compound	space group	system	method	remark	result	observed
Ba3N2S2Sr2	Cm	-	r²SCAN+SOC	-	formation energy referenced to the C2/m phases of Sr5N2S2 and Ba5N2S2 16.21 meV per atom	-
delafossite CuAlO2	R-3m	+1.6% uniaxial strain along [11-20], other dimensions held	r²SCAN	-	static k value 9.1	unstrained CuAlO2 (R-3m): static permittivity 5.5 (single crystal, along c, polarized infrared reflectance)
AsF5N2	Immm	-	rVV10	-	formation energy per atom -1.52 eV atom⁻¹	-
Cu2InO16ScW4	C2	-	r²SCAN+D3(BJ)	-	cell volume per atom 11.4 Å³/atom	-
BaFeSeO6	P312	-	GGA-PBEsol	doubtful: the gap is so narrow that the bands may be inverted	CBM effective mass 5.13 m0	-
AsBa2Ca4P2Sb	I4mm	-	GGA-PBEsol	-	formation energy per atom -1.03 eV atom⁻¹	-
Pb3MgSe4	R-3m	-	GGA-PBEsol	without LO-TO splitting	maximum zone-center phonon frequency (no LO-TO splitting) 227 cm⁻¹	-
Ta10MoW	C2/m	-	HSE	-	theoretical band gap Eg 0.00 eV	-
MoSi	P213	-	vdW-DF-C09	without LO-TO splitting	maximum zone-center phonon frequency (no LO-TO splitting) 445 cm⁻¹	-
B8Lu3Sc	P6/mmm	-	rev-vdW-DF2	-	theoretical band gap Eg 0.00 eV	-
AlBa2Ge	R3m	-	GGA-PBEsol	-	formation energy per atom -0.40 eV atom⁻¹	-
Hg5Zn2S7	I-4m2	-	r²SCAN	-	CBM effective mass 0.05 m0	-
NaGaI4	I-4	-	r²SCAN	-	formation energy per atom -1.04 eV atom⁻¹	-
Al8AsP7	R3m	-	PET-OMAD-S (machine-learned potential)	-	formation energy per atom -0.55 eV atom⁻¹	-
CuPt2Rh	Pmmm	on the lattice of CoPt2Cu	HSE	without LO-TO splitting	maximum zone-center phonon frequency (no LO-TO splitting) 229 cm⁻¹	-
RbAlF4 (rubidium tetrafluoroaluminate)	P4/mmm	-	HSE	-	lowest Γ-point phonon frequency excluding acoustic modes (imaginary reported as negative) 75.98 cm⁻¹	-
CdIn2S4	I-4	-	LDA	-	cell volume per atom 24.0 Å³/atom	CdIn2S4 (Fd-3m): volume 22.48 Å³/atom (diffraction)
cubic perovskite strontium ferrate(IV)	Pm-3m	-	r²SCAN	-	magnetization M 0.78 Bohr magnetons per atom	saturation moment per atom 0.7 μB (in a saturating field, 4 K, pulsed-field magnetization along [111])
MgNa2Se4Si	I-42m	-	PBEsol+D4	-	static k value 12.0	-
InGa3Al3As7	R3m	-	PET-OMAD-S (machine-learned potential)	-	cell volume per atom 23.6 Å³/atom	-
BaZrO3 (barium zirconium oxide)	I4/mcm	+1.5% biaxial strain in the (001) plane	rigid-ion Morse (force field)	doubtful	cell volume per atom 15.1 Å³/atom	unstrained BaZrO3 (Pm-3m): volume 14.73 Å³/atom (diffraction)
BiFrN2	Fd-3m	-	PET-MAD-S 1.6 (machine-learned potential)	-	lowest Γ-point phonon frequency excluding acoustic modes (imaginary reported as negative) -239.1 cm⁻¹	-
CdSnO3	R-3c	-	r²SCAN+rVV10	-	hole eff. mass (directional harmonic avg.) 2.099 m0; E − E(R-3) 15.59 meV per atom	-
AsCl2F	Cm	-	rVV10	-	formation energy per atom -1.31 eV atom⁻¹	-
CdMg2O5Zn2	R3m	-	r²SCAN	-	CBM effective mass 0.26 m0	-
Br3K2Na	I4/mmm	-	GGA-PBEsol	-	static k value 9.9	-
Ag3InSr2	Cm	-	r²SCAN+D3(BJ)	-	density of electronic states g(E) within roughly 0.2 eV on either side of the Fermi level 0.564 states/eV per atom	-
CmPd2	Fd-3m	-	optPBE-vdW	not the ground state	cell volume per atom 19.5 Å³/atom	-
Ca4ClIN2	P-6m2	-	LDA	-	cell volume per atom 19.5 Å³/atom	-
AlCdCuSe3	Cm	-	r²SCAN+D3(BJ)-ATM	doubtful	hole eff. mass (directional harmonic avg.) 0.348 m0	-
Ge4Si3C	Pm	-3.6% biaxial strain in the (100) plane	HSE12	-	cell volume per atom 17.5 Å³/atom	-
SrSnF6	Fm-3m	-	r²SCAN	doubtful	hole eff. mass (directional harmonic avg.) 6.086 m0	-